Pt3Mg [Pm-3m] | r2SCAN | density 16.70 g/cc | mean NN distance 2.778 Å | lattice parameter a 3.928 Å | Mg–neighbour distance averaged over the 12 closest atoms 2.778 Å [experiment: a = 3.906 Å (Cu3Au type)]
Sb [P4/mmm] | PBEsol | density 7.050 g/cc | mean NN distance 3.040 Å | lattice parameter a 3.071 Å | cell parameter along the c axis 3.040 Å | average first-shell bond length around the Sb site 3.601 Å [experiment: Sb (grey, R-3m): density = 6.69 g/cm³]
Au₂GaInLa₂Zn₄ [#21] | PBEsol | density 9.208 g/cc | mean NN distance 2.664 Å | unit-cell parameter b 10.71 Å | In–neighbour distance averaged over the 4 closest atoms 2.693 Å | Ga–neighbour distance averaged over the 4 closest atoms 2.546 Å
Pb₃SSeTe [#156] | PBEsol | density 6.362 g/cc | mean NN distance 2.867 Å | lattice parameter a 4.232 Å | cell parameter along the c axis 14.47 Å | average distance from the Pb site to its 4 nearest neighbors 2.984 Å
BaOSnSr₂ [#123] | r2SCAN | density 5.089 g/cc | mean NN distance 2.840 Å | lattice parameter a 5.221 Å | cell parameter along the c axis 5.354 Å | Ba–neighbour distance averaged over the 2 closest atoms 2.677 Å | Sr–neighbour distance averaged over the 2 closest atoms 2.610 Å
YCoRuP2 [F222] | r2SCAN | density 7.113 g/cc | mean NN distance 2.434 Å | Co–neighbour distance averaged over the 4 closest atoms 2.298 Å | Ru–neighbour distance averaged over the 4 closest atoms 2.298 Å
NSc₆Sn₂ [#225] | r2SCAN | density 4.771 g/cc | mean NN distance 2.420 Å | lattice parameter a 8.986 Å | average distance from the N site to its 6 nearest neighbors 2.203 Å
CuIr₂Mo [#139] | PBEsol | density 16.45 g/cc | mean NN distance 2.670 Å | lattice parameter a 3.855 Å | cell parameter along the c axis 7.389 Å | average distance from the Ir site to its 12 nearest neighbors 2.688 Å
Hf₂Se₆Ti [#12] | r2SCAN+D3(BJ) | density 6.707 g/cc | mean NN distance 2.607 Å | lattice parameter a 13.87 Å | unit-cell parameter b 3.690 Å | cell parameter along the c axis 8.869 Å | conventional unit cell angle β 106.6 °
Li₂PdSb [#216] | PBEsol | density 6.447 g/cc | mean NN distance 2.726 Å | lattice parameter a 6.294 Å | average distance from the Pd site to its 8 nearest neighbors 2.726 Å
wurtzite-derived Mg₂N₃P | r2SCAN | density 3.122 g/cc | mean NN distance 1.780 Å | lattice parameter a 9.723 Å | unit-cell parameter b 5.653 Å | cell parameter along the c axis 4.707 Å | average distance from the P site to its 4 nearest neighbors 1.653 Å [experiment: a = 9.705 Å (powder X-ray diffraction, on the paper's own axes)]
YZnAsO [R-3m] | PBEsol | density 5.989 g/cc | mean NN distance 2.320 Å | lattice parameter a 3.921 Å | cell parameter along the c axis 30.63 Å | average distance from the As site to its 4 nearest neighbors 2.471 Å